{"compound": "orthorhombic SrTeO4", "space_group": "Pbcn, No. 60", "method": "PBE0", "calculated smallest direct band-gap energy Eg,dir [eV]": 5.21, "ρ [g/cm3]": 5.02, "energy above the lowest-energy combination of other phases [meV atom⁻¹]": -128}
{"compound": "rhombohedral CdInAsS", "space_group": "R3m, No. 160", "method": "HSE06", "calculated smallest direct band-gap energy Eg,dir [eV]": 0.86, "calculated electronic band gap Eg with SOC included [eV]": 0.74}
{"compound": "NiMnP2O7", "space_group": "C2", "method": "r2SCAN+U", "calculated smallest direct band-gap energy Eg,dir [eV]": 3.54}
{"compound": "orthorhombic Ba3PdBi2", "space_group": "Pnma, No. 62", "method": "HSE06", "calculated smallest direct band-gap energy Eg,dir [eV]": 0.63}
{"compound": "monoclinic CaTe3O8", "space_group": "C2/c, No. 15", "method": "HSE06", "calculated smallest direct band-gap energy Eg,dir [eV]": 3.77}
{"compound": "rhombohedral HoInS2", "space_group": "R-3m, No. 166", "method": "HSE06", "remark": "4f levels left out", "calculated smallest direct band-gap energy Eg,dir [eV]": 2.59}
{"compound": "triclinic Nb2MoO8", "space_group": "P1, No. 1", "method": "HSE06", "calculated smallest direct band-gap energy Eg,dir [eV]": 3.98, "ρ [g/cm3]": 4.43, "energy above the lowest-energy combination of other phases [meV atom⁻¹]": 10}
{"compound": "orthorhombic Mg3V2O8", "space_group": "Cmce, No. 64", "lab value": "optical gap 3.85 eV (fundamental absorption boundary, optical absorption), density 3.473 g/cm³ (orthorhombic, calculated crystallographic density)", "method": "HSE06", "calculated smallest direct band-gap energy Eg,dir [eV]": 5.11, "ρ [g/cm3]": 3.51, "energy above the lowest-energy combination of other phases [meV atom⁻¹]": -21}
{"compound": "In2Mo3O12", "space_group": "Pbcn", "method": "HSE06", "calculated smallest direct band-gap energy Eg,dir [eV]": 5.52}
{"compound": "monoclinic PbCu2O2", "space_group": "C2/c, No. 15", "lab value": "band gap 1.7 eV (powder, optical measurement)", "method": "HSE06", "calculated smallest direct band-gap energy Eg,dir [eV]": 1.66, "calculated electronic band gap Eg with SOC included [eV]": 1.38}
{"compound": "tetragonal ordered Ga0.5Al0.5Sb", "space_group": "P-4m2, No. 115", "method": "r2SCAN+rVV10", "calculated smallest direct band-gap energy Eg,dir [eV]": 0.90}
{"compound": "orthorhombic ScAsS", "space_group": "Pnma, No. 62", "method": "r²SCAN", "calculated smallest direct band-gap energy Eg,dir [eV]": 0.45}
{"compound": "orthorhombic BaZnOSe", "space_group": "Cmcm, No. 63", "method": "HSE06", "calculated smallest direct band-gap energy Eg,dir [eV]": 3.00, "calculated electronic band gap Eg with SOC included [eV]": 2.96}
{"compound": "trigonal BaCu2GeS4", "space_group": "P3_121, No. 152", "lab value": "band gap 2.49 eV (UV-vis diffuse reflectance)", "method": "HSE06", "calculated smallest direct band-gap energy Eg,dir [eV]": 2.45, "calculated electronic band gap Eg with SOC included [eV]": 2.41}
{"compound": "trigonal Tb2GeCl2", "space_group": "P-3m1, No. 164", "method": "HSE06", "remark": "4f levels left out", "calculated smallest direct band-gap energy Eg,dir [eV]": 0.89}
{"compound": "monoclinic Cu2CdSiSe3S", "space_group": "Cm, No. 8", "method": "HSE06+D3", "calculated smallest direct band-gap energy Eg,dir [eV]": 1.85, "calculated electronic band gap Eg with SOC included [eV]": 1.80, "ρ [g/cm3]": 5.34, "energy above the lowest-energy combination of other phases [meV atom⁻¹]": 3}
{"compound": "trigonal Ho2O2Se", "space_group": "P-3m1, No. 164", "method": "HSE06", "remark": "4f levels left out", "calculated smallest direct band-gap energy Eg,dir [eV]": 3.31}
{"compound": "AlGeO3", "space_group": "P-31m", "method": "HSE06", "calculated smallest direct band-gap energy Eg,dir [eV]": 5.04}
{"compound": "rhombohedral ZnAlAsSe", "space_group": "R3m, No. 160", "method": "r2SCANh", "calculated smallest direct band-gap energy Eg,dir [eV]": 2.55, "calculated electronic band gap Eg with SOC included [eV]": 2.45, "ρ [g/cm3]": 4.50, "energy above the lowest-energy combination of other phases [meV atom⁻¹]": 3}
{"compound": "Zn2Sn2SbP3", "space_group": "C2", "method": "r2SCANh", "calculated smallest direct band-gap energy Eg,dir [eV]": 1.15, "calculated electronic band gap Eg with SOC included [eV]": 1.09, "ρ [g/cm3]": 4.94, "energy above the lowest-energy combination of other phases [meV atom⁻¹]": 35}
{"compound": "monoclinic Cu2CdGeS4", "space_group": "Pc, No. 7", "lab value": "Cu2CdGeS4 (Pmn21): band gap 2.04 eV (powder, external quantum efficiency edge)", "method": "r²SCAN", "calculated smallest direct band-gap energy Eg,dir [eV]": 0.79}
{"compound": "rhombohedral NaInS2", "space_group": "R-3m, No. 166", "method": "HSE06", "calculated smallest direct band-gap energy Eg,dir [eV]": 3.03}
{"compound": "monoclinic Hg8Cd7PdO16", "space_group": "C2/m, No. 12", "system": "without spin polarization", "method": "HSE06", "calculated smallest direct band-gap energy Eg,dir [eV]": 2.00, "ρ [g/cm3]": 8.85}
{"compound": "monoclinic Cu2GeS3", "lab value": "band gap 1.59 eV (exciton photoluminescence)", "method": "HSE06", "calculated smallest direct band-gap energy Eg,dir [eV]": 1.19, "calculated electronic band gap Eg with SOC included [eV]": 1.18}